Computed values

Compound; Symmetry; System; Theory; Volume per atom [Å3/atom]; observed
Ca4As2HBr; R-3m; -; DFT (LDA); 23; -
Cu2HgSnS4; I-42m; -; DFT-PBEsol; 21; -
Zn4TeSe3; P-43m; -; r2SCAN+D3(BJ)-ATM; 24; -
ZnHg2SeTe2; Imm2; under 3 GPa; Stillinger-Weber (force field); 28; -
Mg2RhAl3; P63/mmc; -; PET-OMat-S (machine-learned potential); 17; -
CuRhMoW; Pmmm; -; DFT-PBEsol; 14; -
Zr2Hf2S3Se5; P3m1; -; HSE06+D3(BJ); 23; -
ScZrSi2Bi2; P4mm; -; DFT-HSE06; 22; -
monoclinic HfO2; -; under 2 GPa; DFT-PBEsol; 11; HfO2 (P21/c) at ambient pressure: volume = 11.53 Å³/atom (diffraction)
tetragonal TiPbO3; P4mm; +0.75% strain applied along the [110] axis; DFT-PBEsol; 13; unstrained TiPbO3 (P4mm): volume = 12.63 Å³/atom (diffraction)
Al2Si2S5O; Cm; -; SevenNet-0 (machine-learned potential); 18; -
AlSb; -; (001)-plane biaxial strain: -2.4%; DFT-r2SCAN; 29; unstrained AlSb (F-43m): volume = 28.86 Å³/atom (diffraction)